Computed values

cubic diamond (C), (111)-oriented surface, 16.4 Å slab, dangling bonds saturated with H by PBE+D2 => theoretical Eg 2.6 eV; vs experiment: bulk C (diamond, Fd-3m): band gap 5.45 eV
CdZnTe2 (space group P3m1), (11-20) surface, 4.5 Å film by GLLB-SC => theoretical Eg 4.0 eV
beta-InSe (space group P63/mmc), sheet, 2 layers by HSE06@PBE => theoretical Eg 1.7 eV; vs experiment: bulk InSe (P63/mmc): band gap 1.28 eV
corundum-type Ti2O3 (space group No. 167), (0001)-oriented surface, film 9.3 angstroms in thickness by LDA => theoretical Eg 0.0 eV; vs experiment: bulk Ti2O3 (corundum, R-3c): band gap 0.1 eV (approximate, low-temperature insulating phase)
ScAlN2 (space group No. 141) by RPBE => theoretical Eg 1.0 eV
MgZnO2 (space group No. 156) by LDA => theoretical Eg 1.7 eV; vs experiment: Mg0.5Zn0.5O (alloy): band gap 4.5 eV (film)
AlSb (space group F-43m) by PBE => theoretical Eg 1.2 eV; vs experiment: band gap 1.6 eV
L11 PtCo (space group No. 166), (11-20)-oriented surface, film 6.8 angstroms in thickness by PBE => theoretical Eg 0.0 eV; vs experiment: bulk PtCo (P4/mmm): band gap 0 eV (metallic, no gap)
BiSbS3 (space group No. 8), freestanding sheet, 1-layer by HSE06@PBE => theoretical Eg 1.9 eV
Sn (space group No. 225), (111)-oriented surface, film 16.4 angstroms in thickness by PBE => theoretical Eg 0.0 eV; vs experiment: bulk Sn (α, Fd-3m): band gap 0.0 eV (300 K)
RuNi2Al3 (space group P2/m) by PBEsol => theoretical Eg 0.0 eV
Ga6SeS5 (space group No. 8) by PBE0@PBE => theoretical Eg 2.8 eV
Si2Ge2H, freestanding sheet, outermost H replaced by Cl by HSE06@PBE => theoretical Eg 0.9 eV
Al5PAs3Sb (space group Cm), (010) surface, 8.1 Å film by r²SCAN+D3(BJ) => theoretical Eg 1.5 eV
ZrTi4N5 (space group No. 71), (001)-oriented surface, film 22.7 angstroms in thickness by optB88-vdW => theoretical Eg 0.0 eV
In3AlGaP5 (space group Cm) by PBE => theoretical Eg 0.9 eV
NiS (space group No. 131), (101)-oriented surface, film 11.4 angstroms in thickness by PBEsol => theoretical Eg 0.0 eV; vs experiment: bulk NiS (hexagonal NiAs-type, low-temperature phase, P63/mmc): band gap 0.15 eV (single crystal, optical reflectivity)
MoAl12 (space group No. 204), (001)-oriented surface, film 11.3 angstroms in thickness by PBE => theoretical Eg 0.0 eV
ScSnSe2I (space group No. 119), (100)-oriented surface, film 9.0 angstroms in thickness by HSE06 => theoretical Eg 2.1 eV
YIn2N3 (space group No. 71), (010)-oriented surface, film 7.2 angstroms in thickness by rev-vdW-DF2 => theoretical Eg 0.2 eV
HfZr2Se6 (space group No. 148), freestanding sheet, 4-layer by PBE => theoretical Eg 0.5 eV
GaBNSb (space group P3m1) by PBEsol => theoretical Eg 0.0 eV
CdSnGe2O7 (space group C2) by HSE03 => theoretical Eg 3.1 eV
delafossite CuAlO2 (space group R-3m) by HSE06 => theoretical Eg 3.5 eV
galena (PbS) by PBEsol (remark: doubtful: the gap is so narrow that the bands may be crossed or inverted) => theoretical Eg 0.1 eV; vs experiment: band gap 0.41 eV (bulk)
2H-NbS2 by PBE+SOC => theoretical Eg 0.0 eV; vs experiment: band gap 0 eV (a metal, no gap)
InAl2P3 (space group No. 156), (11-20)-oriented surface, film 7.9 angstroms in thickness by HSEsol => theoretical Eg 2.0 eV
SnGeS2 (space group Pmc21), sheet, 3 layers by LDA => theoretical Eg 0.6 eV
MoGeSi (space group No. 107), (110)-oriented surface, film 4.6 angstroms in thickness by rev-vdW-DF2 => theoretical Eg 0.0 eV
Ga3AlP2As2 (space group No. 8), (010)-oriented surface, film 5.9 angstroms in thickness by HSE06@PBE => theoretical Eg 0.9 eV
4H-Ge, (0001)-oriented surface, 13.2 Å slab, dangling bonds saturated with H by LDA (remark: doubtful: the gap is so narrow that the bands may be crossed or inverted) => theoretical Eg 0.1 eV
CdHgTe2 (space group P3m1), (11-20) surface, 6.9 Å film by r2SCAN => theoretical Eg 1.7 eV